HoZnAsO in R-3m | HSE06 (remark: 4f levels left out) | calculated smallest direct gap 1.41 eV
Ba5(BO3)3(CN) in C2221 | HSE06 | calculated smallest direct gap 5.07 eV
Bi2NiO6 in P42/mnm | r²SCANh | calculated smallest direct gap 0.47 eV | mass per unit volume 8.53 g/cm³ | formation energy ΔEcp relative to the most competing phases 42 meV/atom
α-bismuth niobate | r²SCANh | calculated smallest direct gap 4.37 eV | calculated fundamental gap including spin–orbit effects 4.07 eV | mass per unit volume 7.29 g/cm³ | formation energy ΔEcp relative to the most competing phases -43 meV/atom [observed: optical gap 3.08 eV (at an unstated temperature, by diffuse reflectance, on a polycrystal); BiNbO4 (P-1): band gap 3.36 eV (powder, diffuse reflectance); BiNbO4 (phase not stated): density 7.297 g/cm³ (from XRD lattice parameters)]
WSb14O24 in P1 | HSE06 | calculated smallest direct gap 4.16 eV | mass per unit volume 4.96 g/cm³ | formation energy ΔEcp relative to the most competing phases 55 meV/atom
Mg2V3O8 in C2/m | r²SCAN+U | calculated smallest direct gap 0.98 eV
KInO2 in R-3m | HSE06+D3 | calculated smallest direct gap 4.11 eV | calculated fundamental gap including spin–orbit effects 3.96 eV | mass per unit volume 5.53 g/cm³ | formation energy ΔEcp relative to the most competing phases -139 meV/atom
Li2ZnSiTe4 in I-42m | HSE06 | calculated smallest direct gap 1.80 eV
ScInS3 in I41/amd | HSEsol | calculated smallest direct gap 2.40 eV | mass per unit volume 3.74 g/cm³ | formation energy ΔEcp relative to the most competing phases 31 meV/atom
distorted antiperovskite Ca3AsN | HSE06 | calculated smallest direct gap 1.68 eV
barium cadmium tantalate in P-3m1 | r²SCANh | calculated smallest direct gap 5.12 eV | mass per unit volume 7.89 g/cm³ | formation energy ΔEcp relative to the most competing phases -53 meV/atom
NaGaTe2 in I4/mcm | HSE06 | calculated smallest direct gap 1.10 eV | calculated fundamental gap including spin–orbit effects 0.83 eV | mass per unit volume 4.98 g/cm³ | formation energy ΔEcp relative to the most competing phases 9 meV/atom